PBEsol gives Ru3Ni2 (Cmmm) a density of states within about 0.2 eV of the Fermi level of 1.296 states/eV per atom, a shear modulus (Hill average) of 132.9 GPa, a Young's modulus (Hill average) of 346.2 GPa, a Poisson's ratio (Hill average) of 0.303, a longitudinal speed of sound in a polycrystal of 6.418 km/s and a transverse speed of sound in a polycrystal of 3.414 km/s. SCAN predicts that CsRbNaAlH6 (F-43m) (-1% biaxial strain in the (001) plane) has an energy relative to the unstrained cell of 0.685 meV/atom and a mean in-plane stress, positive in tension of -0.523 GPa. Stillinger-Weber (force field) gives HgZnSe2 (P3m1) (on the lattice of HgZnS2) (remark: without LO-TO splitting) a top optical phonon of 360 cm-1. optB88-vdW gives Sc2NiZn (Fm-3m) a volume of 16.7 Å³/atom. TM predicts that ScTiRh4Ge4 (Cmmm) (remark: doubtful: it includes the strain energy of another functional's geometry) has an energy of mixing from ScRh2Ge2 and TiRh2Ge2 in the I4/mmm structure of 2.001 meV/atom. GAM predicts that CuF3 (P6322) (-3% biaxial strain in the (10-10) plane) has an energy relative to the unstrained cell of 8.618 meV/atom and a mean in-plane stress, positive in tension of -3.767 GPa. BEEF-vdW predicts that LiIrSe2 (R-3m) has an energy of formation of -0.54 eV/atom. HSE06+D3 predicts that SeO2 (Pmc21) (+3% uniaxial strain along [010]) has a volume of 15.0 Å³/atom. Experimentally, unstrained SeO2 (P42/mbc) has a volume of 14.65 Å³/atom (173 K, diffraction). HSE06 predicts that orthorhombic Ta3N5 (+2.25% biaxial strain parallel to (010), zero out-of-plane strain) has a calculated smallest direct gap of 2.392 eV. BEEF-vdW predicts that SrPtZn2 (R-3m) has a volume of 22.9 Å³/atom. PBEsol predicts that Al7As5Sb2 (R3m) (at 1.5 GPa) (remark: without LO-TO splitting) has a top optical phonon of 386 cm-1. M06-2X gives BeHgS2 (Cm) (+1.5% biaxial strain in the (001) plane, other dimensions held) a calculated band gap of 4.52 eV. PBEsol predicts that Ta3W5 (P4/mmm) has a phonon-limited resistivity at 300 K of 4.8 μΩ cm. LDA predicts that NaAgZnSiTe4 (I-4) (remark: doubtful: it includes the strain energy of another functional's geometry) has an energy of formation of -0.25 eV/atom. HSE06+D3(BJ) predicts that Zr2SiAsTe2 (P-4m2) (+1.5% (001) biaxial strain) (remark: doubtful: it relaxed to a cell whose proportions differ from the given one's by over 8%; without LO-TO splitting) has a top optical phonon of 360 cm-1. HSE06 predicts that BaMgAu2 (R-3m) has an elastic Debye temperature of 168.8 K. r2SCAN+rVV10 predicts that MnNi5 (Cmmm) has a net moment of 1.17 μB/atom. vdW-DF-cx gives RuPt3Ni2 (P3m1) (lattice fixed to that of RuCo3Ni2) a density of states within about 0.2 eV of the Fermi level of 1.352 states/eV per atom, a spin polarisation near the Fermi level of -34.23 % and a largest spin moment on one atom of 0.555 μB. HSE06 predicts that CdPbS2 (R3m) has a calculated band gap of 1.69 eV. PBEsol gives CaSiTeO6 (P312) (remark: doubtful) a lattice thermal conductivity along the c axis at 300 K of 5.290 W/(m K). HSE06 predicts that EuMg6In2 (P4/mmm) has a lowest optical phonon at the zone centre (negative if imaginary) of 60.79 cm⁻¹. SCAN gives scheelite-type BaMoO4 (I41/a) (remark: doubtful: it includes the strain energy of another functional's geometry) an energy of formation of -2.82 eV/atom. Measurements on BaMoO4 (I41/a) find a formation enthalpy of -373.8 kcal/mol (298 K). LDA gives WCuAl4 (I4/mmm) a volume of 17.1 Å³/atom. r2SCAN predicts that ordered Pb2HgSe2Te0.5S0.5 (Cm) has a mean distance from the Pb site to its 4 nearest neighbours of 2.953 Å. SevenNet-l3i5+D3(BJ) (machine-learned potential) gives NO2 (P-1) (at 4 GPa) a lowest optical phonon at the zone centre (negative if imaginary) of 122.2 cm⁻¹. PBEsol predicts that InSnCu4 (F-43m) (lattice fixed to that of InNbCu4) has a calculated band gap of 0.00 eV. r2SCAN predicts that Cu2GeSTe2 (Imm2) (+3% uniaxial strain along [001]) (remark: without LO-TO splitting) has a top optical phonon of 276 cm-1. r2SCAN gives La2Ni3Ge (P-6m2) (-0.5% (0001) biaxial strain) a volume of 20.0 Å³/atom. vdW-DF3-opt1 predicts that BaPdGa (P-6m2) has an energy of formation of -0.62 eV/atom. r2SCAN gives TiNiCuAl (F-43m) (+0.5% (001) biaxial strain) a lowest optical phonon at the zone centre (negative if imaginary) of 131.3 cm⁻¹. PBEsol predicts that HfIr5Al4 (P4/mmm) has a density of states within about 0.2 eV of the Fermi level of 0.226 states/eV per atom, a shear modulus (Hill average) of 123.7 GPa, a Young's modulus (Hill average) of 317.3 GPa, an elastic constant C11 of 427.1 GPa, an elastic constant C12 of 131.3 GPa and an elastic constant C13 of 167.5 GPa. SCAN gives Ta4Nb3 (P6/mmm) (-3.6% biaxial strain parallel to (0001), zero out-of-plane strain) a density of states within about 0.2 eV of the Fermi level of 0.761 states/eV per atom.